Computed values

| crystal | symmetry | case | method | remark | result | measured |
|---|---|---|---|---|---|---|
| monoclinic AgAl5Cu4 | C2/m, No. 12 | - | PET-OMat-S (machine-learned potential) | - | Voigt–Reuss–Hill shear modulus 52.29 GPa; Young's modulus (Voigt–Reuss–Hill average) 133.8 GPa | - |
| Au2CoSn | P-6m2 | - | PET-OMat-S (machine-learned potential) | not the ground state; doubtful: it relaxed to a cell whose proportions differ from the given one's by over 8% | volume per atom 20 Å3/atom | - |
| antifluorite Li2Se | Fm-3m | - | SevenNet-l3i5 (machine-learned potential) | - | volume per atom 19 Å3/atom | volume 18.05 Å³/atom (diffraction) |
| ZrSiTe | P4/nmm | on the lattice of ZrGeTe | r2SCAN | - | mean density of states in a window of roughly ±0.2 eV centred on E_F 0.205 states/eV per atom | - |
| tetragonal Ga4Na | I4/mmm, No. 139 | uniaxially strained by +0.5% along [001] | PBEsol | - | volume per atom 20 Å3/atom | unstrained Ga4Na (I4/mmm): volume 20.17 Å³/atom (diffraction) |
| nickel (Ni) | - | - | r2SCAN | - | mean density of states in a window of roughly ±0.2 eV centred on E_F 1.273 states/eV per atom; Fermi velocity averaged over the Fermi surface 3.438 10⁵ m/s; spin polarisation of the electronic states near the Fermi level -77.55 %; largest on-site spin moment 0.738 μB | ordered moment 0.6 μB (fcc, for Ni, 0 K, neutron diffraction) |
| trigonal C2HfN2Ta3 | P3m1, No. 156 | - | MACE-MPA-0 (machine-learned potential) | - | volume per atom 11 Å3/atom | - |
| InGaSeTe | P-6m2 | - | PET-MAD-S 1.6+D3(BJ) (machine-learned potential) | - | volume per atom 30 Å3/atom | - |
| double perovskite Ba2MoO6Zn | - | - | PBEsol | without LO-TO splitting | maximum zone-center phonon frequency (no LO-TO splitting) 777 1/cm | highest zone-centre phonon 785 cm⁻¹ (powder, Raman) |
| wurtzite gallium antimonide | P6_3mc, No. 186 | +1.2% isotropic strain within the (0001) plane | PBE | - | calculated E_gap 0.0 eV | GaSb (P63mc): band gap 0.84 eV (nanostructure, monochromated valence EELS onset) |
| In7GaNSb7 | Cm | - | r2SCAN | - | formation energy from the elements -0.1 eV atom⁻¹ | - |
| tetragonal B2Mo3Ni5 | P4/mbm, No. 127 | - | PBE | - | largest on-site spin moment 0.000 μB | - |